DFT results

Hf3TiV8 (Cm), (101) surface | r2SCAN meta-GGA | surface formation energy: 2.06 J/m2
CaRh₅Sc₂Ti₂ (P4/mmm) | r2SCAN meta-GGA | mean energy for a set of vacant lattice sites: 1.63 eV
BaO₄Sm₂ (Pnma) | HSE06 hybrid DFT (remark: 4f levels left out) | computed smallest direct band-gap energy Eg,dir: 4.62 eV | computed band gap in the presence of spin-orbit coupling: 4.61 eV
BaAuAs (P63/mmc), (10-12) surface | RPBE | RPBE ΔE_ads(*N): 1.14 eV
Se₄SiSr₂ (Ama2) | r2SCAN+rVV10 | bulk modulus B0: 35 GPa
F₄KPr (Pnma) | r2SCAN+rVV10 | average volume per atom: 15.1 Å3/atom [lab value: volume = 15.40 Å³/atom (293 K, diffraction)]
AgMg2GaTe4 (I-42m), interstitial Se | the study of a defect (r2SCAN+rVV10, against HSE06's band edges) | defect formation energy E_f (EF at midgap, most favorable chemical potentials): 1.86 eV | interstitial formation energy at mid-gap (elemental reference): 0.89 eV
Ba7BiNb4V4O24 (P1) | HSE06 hybrid DFT | magnetic moment: 0.12 μB/atom
Te₃Tl₂(101̄) surface (C2/c) | r2SCAN meta-GGA | surface formation energy: 0.16 J/m2
N₃Sc₂Zr (P2/m) | r2SCAN+rVV10 | mass density: 5.37 g/cm3 | decomposition energy (negative if stable): -3 meV atom⁻¹ | cohesive energy: 7.03 eV atom⁻¹ | density of states at the Fermi energy: 0.17 per eV per atom
Ba₂NbS₄ (I4/mmm) | r2SCAN meta-GGA | formation energy: -1.93 eV atom⁻¹
Cu₂Se₂SiTe₂Zn (C2) | a search for surface states (r2SCAN) | computed energy range of the band gap covered by surface states: 0.86 eV
Na₄S₈Sn₃ (C2/c) | HSE06 hybrid DFT | computed bandgap: 2.76 eV
MgBeSi2As4 (I-4) | r2SCAN meta-GGA | bulk modulus B0: 73 GPa
Y2Ir2O7 (Fd-3m) | r2SCAN+rVV10 | formation energy: -2.35 eV atom⁻¹
Hf₃LiS₆ (P3̄1m) | rev-vdW-DF2 | formation energy: -1.65 eV atom⁻¹
NdPt₂Si₂ (P4/nmm) | r2SCAN meta-GGA | mean energy for a set of vacant lattice sites: 1.14 eV
B2 FeCo (Pm-3m), (110) surface | RPBE | RPBE ΔE_ads(*C): 1.702 eV | energy of adsorption of CH₃ (GGA-RPBE): 0.66 eV | difference in adsorption energy (C minus CH₃) calculated with the RPBE functional: 1.04 eV
CSiTi₂(101̄0) surface (P6₃/mmc) | r2SCAN meta-GGA (remark: on (10−10), O next to Ti, H to C) | E_ads(dissociated H₂O, adjacent fragments, r2SCAN): -1.42 eV
S₅Sc₆(101̄) surface (C2/m) | r2SCAN+rVV10 | surface formation energy: 0.87 J/m2
Ag₃BaTe₃(213̄1) surface (P6₃/m) | r2SCAN meta-GGA | work function Φ: 4.88 eV
Ti2VC3 (Pnma) | r2SCAN meta-GGA | mass density: 5.22 g/cm3 | decomposition energy (negative if stable): 28 meV atom⁻¹ | cohesive energy: 6.97 eV atom⁻¹ | density of states at the Fermi energy: 0.30 per eV per atom
Ba2ReN3 (Cmce), (100) surface | r2SCAN meta-GGA | work function Φ: 1.66 eV
As₃Mg₂PSn₂ (C2) | r2SCAN+rVV10, without spin-orbit coupling, at 300 K | electron density-of-states effective mass: 0.11 m0 | hole density-of-states effective mass: 0.68 m0